GGA-PBE run on Hf4TeS3O20 [#6] finished: volume = 16.5 A^3/atom
GGA-PBE run on Na4MgInPb2 [P-6m2] finished: volume = 30.6 A^3/atom
MACE-MPA-0 (machine-learned potential) run on Sn3SiGe8 [#157] finished: volume = 26.0 A^3/atom
r²SCAN run on diamond cubic Si [#227] finished: volume = 20.1 A^3/atom [experimental value: volume = 20.02 Å³/atom (diffraction)]
rev-vdW-DF2 run on Sc2Ge2Se5 [#164] finished: volume = 23.5 A^3/atom
PET-MAD-S 1.6 (machine-learned potential) run on YRu2Si2 [#139] finished: volume = 16.4 A^3/atom
GGA-PBE run on Hf2Ta3 [#12] finished: volume = 19.7 A^3/atom
GGA-PBE run on ZrSc2Ru3P3 [Amm2] finished: volume = 15.2 A^3/atom
PBE+D3(BJ) run on ordered W0.5Mo0.5SSe [#8] finished: volume = 18.5 A^3/atom
PET-OMat-S (machine-learned potential) run on MgCd2ZnTe2S2 [P1] finished: volume = 28.5 A^3/atom
GGA-PBE run on zircon GdVO4 finished: volume = 14.1 A^3/atom [experimental value: volume = 13.86 Å³/atom (293 K, diffraction)]
MACE-MPA-0 (machine-learned potential) run on orthorhombic ZnGeN2 [#33] finished: volume = 11.8 A^3/atom [experimental value: volume = 11.40 Å³/atom (diffraction)]
GGA-PBE run on m-HfO2 finished: volume = 11.8 A^3/atom [experimental value: volume = 11.53 Å³/atom (diffraction)]
PBE+D4 run on zinc-blende GaSb [#216] finished: volume = 29.0 A^3/atom
GGA-PBE run on NaAlGe [P4/nmm] finished: volume = 21.8 A^3/atom [experimental value: volume = 21.46 Å³/atom (diffraction)]
PET-OMat-S (machine-learned potential) run on CrF3 [#167] finished: volume = 12.8 A^3/atom
MACE-MPA-0+D3(BJ) (machine-learned potential) run on BaTeS2 [P-421m] finished: volume = 27.0 A^3/atom
PET-OMat-S (machine-learned potential) run on TiNbGe4 [#22] finished: volume = 16.4 A^3/atom
rigid-ion Morse (force field) run on α-quartz GeO2 [P3121] finished: volume = 16.6 A^3/atom [experimental value: volume = 13.54 Å³/atom (298 K, diffraction)]
GGA-PBEsol run on Ti3Co2PdGe3 [#38] finished: volume = 13.9 A^3/atom
GGA-PBE run on ordered Ba1.5Ca1.5Hg2 [#38] (remark: doubtful: it relaxed to a cell whose proportions differ from the given one's by over 8%) finished: volume = 34.0 A^3/atom
rev-vdW-DF2 run on ScSnSbTe4 [#160] finished: volume = 31.4 A^3/atom
r²SCAN run on WAu7 [#229] finished: volume = 17.3 A^3/atom
PET-OMAD-S (machine-learned potential) run on BaLi2GeS4 [#121] finished: volume = 21.9 A^3/atom